First-principles data

According to PBE0@PBE, SnSi2Ge3 (100) (I-4m2) (6.1 Å film with H-terminated surfaces) has a computed band gap of 2.4 eV.

At the PBEsol level, a (100) thin film of HfTiSi2 (about 7 Å thick, orientation given in the ordered crystal's axes, with tantalum in place of the outermost titanium) shows a work function of 4.0 eV.

At the r2SCAN level, InAlN2 (010) (Cm) (5.0 Å thick film) shows a surface energy of 1.9 J/m².

According to PBEsol, zinc-blende CdTe (F-43m) has a shear modulus (Hill average) of 13.89 GPa, a Young's modulus (Hill average) of 37.48 GPa, an elastic constant C11 of 52.60 GPa, an elastic constant C12 of 35.92 GPa, an elastic constant C44 of 19.55 GPa and a Poisson's ratio (Hill average) of 0.349. Experiment gives it a shear modulus of 14.2 GPa, a Young's modulus of 37 GPa (zincblende), a C11 of 53.51 GPa (zincblende, 298 K), a C12 of 38.4 GPa (zincblende, 77 K), a C44 of 19.9 GPa (cubic, single crystal) and a Poisson's ratio of 0.41 (zincblende).

At the PBE level, CuSn4AuBi4 (100) (C2) (6.6 Å thick film) shows a mean distance to the nearest neighbour of 2.725 Å, a distance between the film's outermost nuclei of 6.384 Å and a shortest distance between two atoms of 2.630 Å.

At the r2SCAN level, Cd4Te3Se (P-43m) shows a computed band gap of 1.0 eV.

At the LDA level, MnZn (110) (Pm-3m) (4.2 Å thick film) shows a net magnetic moment of 1.7 μB per atom.

According to r2SCAN, RuNiGe2 (010) (Pmn21) (11.2 Å thick film) has a surface energy of 2.4 J/m².

According to PBEsol, hcp Cu (P63/mmc) has a density of states within about 0.2 eV of the Fermi level of 0.324 states/eV per atom and a mean Fermi velocity of 9.607 10⁵ m/s.

According to PET-MAD-S 1.6 (machine-learned potential), HfZrCN (P3m1) has a lowest optical phonon at the zone centre (negative if imaginary) of 151.6 cm⁻¹.

According to HSE06+D4, In2GaAl3N6 (Cm) has a computed widest gap near the Fermi level of 2.811 eV and a computed gap between filled and empty levels of 2.811 eV.

According to PET-MAD-S 1.6+D3(BJ) (machine-learned potential), In3GaSb4 (P-43m) has a shear modulus (Hill average) of 21.80 GPa, a Young's modulus (Hill average) of 56.37 GPa, a highest zone-centre vibration of the computed cell of 197.3 cm⁻¹, an energy of mixing from InSb and GaSb in the F-43m structure of 14.10 meV/atom, a Poisson's ratio (Hill average) of 0.293 and a Vickers hardness (empirical estimate) of 3.293 GPa.

According to revPBE, a (111) thin film of Au (~7 Å thick, outermost Au replaced by Pt) has a density of states within about 0.2 eV of the Fermi level of 1.310 states/eV per atom.

According to rSCAN, a sheet of epsilon-InSe (P-6m2) (3 layers) has an electron affinity of 4.7 eV. In the lab, InSe (layered, R3m) shows an electron affinity of 4.45 eV (few layers).

According to GLLB-SC, alpha-cristobalite SiO2 (001) (P41212) (5.3 Å thick film) has a computed band gap of 7.3 eV. In experiments on bulk SiO2 (phase not stated), the band gap is 9.0 eV (300 K).

According to PBE+D3(BJ), a sheet of BiInSe3 (R3m) (3 layers) has a mean distance to the nearest neighbour of 2.799 Å, a height between the outermost atoms of 25.34 Å and a mean spacing of the layers of 9.332 Å.

At the MACE-MPA-0 (machine-learned potential) level, the neutral O_{i} defect in GeSiO4 (P21) (24-atom host supercell, chemical potentials taken from the elemental phases) shows a formation energy of 1.6 eV.

According to PBE+D3(BJ), a freestanding sheet of Pt2PBr (R3m) (1-layer-thick film) (remark: doubtful) has an ionization potential of 5.5 eV.

According to PBEsol, TiIn (110) (P4/mmm) (4.2 Å thick film) has a work function of 4.2 eV.

At the PBEsol+D3(BJ)+SOC level, 4H-Ge (0001) (19.7 Å film with H-terminated surfaces) (remark: doubtful: it includes the strain energy of another functional's geometry) shows a surface energy relative to the bulk and H2 molecules of 0.469 J/m².

At the HSE06 level, SnSi3 (11-20) (R3m) (8.1 Å film with H-terminated surfaces) shows an electron affinity of 3.3 eV.

At the PBE level, the neutral V_{As} defect in Pb2Pd3As (R-3m) (cell size N_atoms = 24) shows a mean outward shift of the defect site's first shell of neighbours of 0.044 Å and a largest shift of a host atom of 0.154 Å.

At the MS2 level, TlBiTe2 (11-20) (R-3m) (9.0 Å thick film) shows an ionization potential of 4.5 eV.

At the PBE level, LuIn3 (111) (Pm-3m) (7.7 Å thick film) shows a work function of 3.9 eV.